First-principles data

* ordered GeTe0.5Se0.5 (space group Pmc21), two-dimensional crystal, 3L: rev-vdW-DF2 avg. NN distance r_NN 2.634 Å, thickness t measured between outermost atomic centres 14.36 Å, average interlayer distance d 5.801 Å
* α-germanium(II) selenide (space group Pnma): HSE06@PBE theoretical band gap 1.11 eV [measured: band gap 1.0 eV (single crystal, optical absorption)]